Simulation summary

Formula	Symmetry	System	Theory	Remark	Result	observed
indium mercury bismuth phosphide InHgBi2P2	Pm	-	PET-OMat-S (machine-learned potential)	-	shear modulus (Hill average) 10.25 GPa; Young's modulus (Hill average) 27.67 GPa; Poisson's ratio (Hill average) 0.350; longitudinal speed of sound in a polycrystal 2.324 km/s; transverse speed of sound in a polycrystal 1.117 km/s; elastic Debye temperature 125.0 K	-
KRb3Sr4Bi4	I4mm	+3.6% biaxial strain in the (001) plane, other dimensions held	AK13	-	theoretical smallest direct gap 2.637 eV	-
3R delafossite YCuO2	-	-	GGA-PBEsol	doubtful: it relaxed to a cell whose proportions differ from the given one's by over 8%	volume 15.1 Å³ per atom	-
HfTiCN	R3m	on the lattice of VTiCN	r²SCAN	-	mean distance to the nearest neighbour 2.077 Å; mean distance from the Hf site to its 6 nearest neighbours 2.143 Å	-
InP	I4/m	-	GGA-PBEsol	without LO-TO splitting	highest zone-center phonon 357 cm⁻¹	InP (zincblende, F-43m): highest zone-centre phonon = 308.2 cm⁻¹ (4.2 K, quoted from earlier work)
Ag5Cu intermetallic	Pmmm	-	HSE	without LO-TO splitting	highest zone-center phonon 163 cm⁻¹	-
Sr5CaAs4P2	Amm2	-	HSE	-	hole mass (harmonic mean over directions) 0.546 m_e; energy of mixing from Ca3As2P and Sr3As2P in the P-62m structure 5.026 meV/atom	-
La4Sc intermetallic	R-3m	under an applied pressure of 1 GPa	r²SCAN+SOC	-	density of states within about 0.2 eV of the Fermi level 1.477 states/eV per atom	-
Sc2GeSe4	C2/m	-	mTASK	-	hole mass (harmonic mean over directions) 0.691 m_e	-
RuCo2Ni2	R-3m	-	SCAN+rVV10	doubtful: it includes the strain energy of another functional's geometry	formation energy 0.12 eV per atom	-
YZr2Ni intermetallic	P4mm	-	MACE-MPA-0 (machine-learned potential)	-	shear modulus (Hill average) 34.69 GPa; Young's modulus (Hill average) 90.86 GPa; elastic constant C11 154.3 GPa; elastic constant C12 46.48 GPa; elastic constant C13 54.93 GPa; elastic constant C33 104.1 GPa	-
cadmium platinum hydride CdPtH6	R-3	-	WC	-	bulk modulus 38 GPa	-
InAl3N3As	R3m	-	SCAN+rVV10	-	theoretical band gap 0.00 eV	-
Ca1 Ge1 K2 O4	I-4	-	AFQMC	-	cohesive energy 4.583 eV/atom	-
Li2YAlSeS3	Pm	-	HSE	-	theoretical band gap 2.19 eV	-
MoNi	Pmma	-	GGA-PBEsol	-	density 10.11 g/cm³; mean distance to the nearest neighbour 2.573 Å; lattice constant a 4.234 Å; lattice constant b 2.595 Å; lattice constant c 4.622 Å; mean distance from the Ni site to its 12 nearest neighbours 2.611 Å	-
Ag2Cu5 intermetallic	I4/mmm	-	MACE-MPA-0 (machine-learned potential)	-	elastic constant C44 60.29 GPa; Poisson's ratio (Hill average) 0.372; longitudinal speed of sound in a polycrystal 4.064 km/s; transverse speed of sound in a polycrystal 1.834 km/s; elastic Debye temperature 256.8 K	-
Ca2CuAuGa intermetallic	Cm	-	HSE12s	-	theoretical band gap 0.00 eV	-
Pt6SnSb	Fm-3m	-	PET-OMat-S (machine-learned potential)	without LO-TO splitting	highest zone-center phonon 161 cm⁻¹	-
rhodium copper telluride RhCuTe4	P2/m	-	r²SCAN	-	volume 25.7 Å³ per atom	-
Y2La4Pd3Pt3	I4/mmm	-	TM	-	theoretical band gap 0.00 eV	-
Ga1 Hf1 In1 N4 Zn1	Pm	-	r²SCAN	-	volume 13.5 Å³ per atom	-
Ga1 Ge3 Sc1 Te6	R3m	-	HSE	-	density of states within about 0.4 eV of the Fermi level 0.274 states/eV per atom	-
Mg1 O6 S2	R3	-	rVV10	-	theoretical smallest direct gap 5.194 eV	-